DFT results

AM05+U predicts that zinc-blende CdSe (space group F-43m) has an effective mass of electrons of 0.06 m0. Measurements on CdSe (F-43m) find an electron mass of 0.119 m_e (film, doped, 10.5 nm, 4.2 K, cyclotron resonance). GGA-PBEsol gives cubic Rb₂S an effective mass of electrons of 0.34 m0. GGA-PBEsol predicts that delafossite CuRhO₂ has an effective mass of electrons of 0.53 m0. GGA-PBEsol predicts that zincblende AlAs (under 6 GPa) has an effective mass of electrons of 0.29 m0. In the lab, AlAs (F-43m) at ambient pressure shows an electron mass of 0.35 m_e (density-of-states, approximate). GGA-PBE gives cubic BaSnO₃ (space group Pm3̄m) an effective mass of electrons of 0.13 m0. In the lab, BaSnO3 (cubic perovskite, Pm-3m) shows an electron mass of 0.36 m_e (film, 7.6e+20 carriers per cm³, heavily n-type doped, nonparabolic band). GGA-PBEsol predicts that Cs3RbF4 (space group Pm-3m) has an effective mass of electrons of 0.42 m0. GGA-PBEsol gives Ca1 Mg2 N2 (space group P3̄m1) an effective mass of electrons of 0.22 m0. r²SCAN gives ZnO (space group F-43m) (+2% biaxial strain in the (001) plane, other dimensions held) an effective mass of electrons of 0.17 m0. Experimentally, unstrained ZnO (P63mc) has an electron mass of 0.26 m_e. GGA-PBEsol predicts that Ca1 P2 Zn2 (space group P3̄m1) (-3% axial strain in the [0001] direction) has an effective mass of electrons of 0.32 m0. GGA-PBEsol gives Ga1 N2 Sc1 (space group P3m1) an effective mass of electrons of 0.22 m0. GGA-PBE predicts that Ga1 In1 N2 (space group R3̄m) has an effective mass of electrons of 0.27 m0. PBE+D3(BJ) predicts that tetragonal BaO₂ (space group I4/mmm) (under 5 GPa) has an effective mass of electrons of 0.53 m0. LDA gives zincblende CdTe (space group F4̄3m) (ε_biax = +1.5% in the (001) plane) an effective mass of electrons of 0.05 m0. In the lab, unstrained CdTe (F-43m) shows an electron mass of 0.096 m_e. GGA-PBE predicts that alpha-AlH₃ (under 20 GPa) has an effective mass of electrons of 0.33 m0. GGA-PBEsol gives CuAu-ordered InGaP₂ (space group P4̄m2) an effective mass of electrons of 0.08 m0. Experiment gives InGaP2 (alloy, F-43m) an electron mass of 0.092 m_e (film, optically detected cyclotron resonance). GGA-PBEsol predicts that C2 Ca1 (space group I4/mmm) (under 15 GPa) (remark: doubtful: the gap is so narrow that the bands may be inverted) has an effective mass of electrons of 0.35 m0. GGA-PBEsol predicts that B1 Ga1 P1 Sb1 (space group P3m1) has an effective mass of electrons of 0.37 m0. SCAN gives wurtzite BN (sheared by +2.25% between the [112̄0] and [0001] axes) an effective mass of electrons of 0.41 m0. GGA-PBEsol predicts that wurtzite ZnS (space group P63mc) (at 7.5 GPa) has an effective mass of electrons of 0.19 m0. Experiment gives ZnS (P63mc) at ambient pressure an electron mass of 0.28 m_e (experimental value quoted from Madelung's 1992 compilation). LDA+SOC gives antifluorite Li₂Se (ε_biax = +0.5% in the (001) plane) (remark: doubtful) an effective mass of electrons of 0.37 m0. r²SCAN predicts that Cs2AgSbCl6 double perovskite (space group Fm-3m) (+3.6% biaxial strain in the (111) plane) has an effective mass of electrons of 0.37 m0. LDA (VWN) gives zincblende AlP (space group F4̄3m) (ε_biax = +3% in the (001) plane) (remark: doubtful: the result may have an error that comes from the set-up or the analysis) an effective mass of electrons of 0.37 m0. GGA-PBEsol gives FeSeS (space group P2/m) (1 + 1 superlattice) an effective mass of electrons of 1.84 m0. GGA-PBE gives cubic BAs (space group F4̄3m) an effective mass of electrons of 0.29 m0. GGA-PBE gives rock-salt SrSe (space group Fm-3m) an effective mass of electrons of 0.39 m0. LDA gives perovskite KTaO₃ (under 10 GPa) an effective mass of electrons of 0.36 m0. Measurements on KTaO3 (perovskite, Pm-3m) at ambient pressure find an electron mass of 0.8 m_e (density-of-states, Seebeck coefficient). LAK predicts that B1 Ga1 In1 P3 (space group P3m1) has an effective mass of electrons of 0.21 m0. GGA-PBEsol gives Pb1 Se2 Zn1 (space group P4̄m2) an effective mass of electrons of 0.28 m0. GGA-PBEsol predicts that monoclinic ZrO₂ (space group P2₁/c) (under 12 GPa) (remark: doubtful) has an effective mass of electrons of 0.93 m0. PBE+D3 gives zincblende GaAs (space group F4̄3m) (sheared by +1.5% between the [110] and [001] axes) (remark: doubtful: the gap is so narrow that the bands may be inverted) an effective mass of electrons of 0.02 m0. In experiments on unstrained GaAs (F-43m), the electron mass is 0.07 m_e (300 K). GLLB-SC gives NaCl-type CaS (ε_biax = +0.75% in the (001) plane) (remark: doubtful) an effective mass of electrons of 0.44 m0. mBJ predicts that wurtzite AlN (ε = +3% along [112̄0], all other strain components zero) has an effective mass of electrons of 0.33 m0.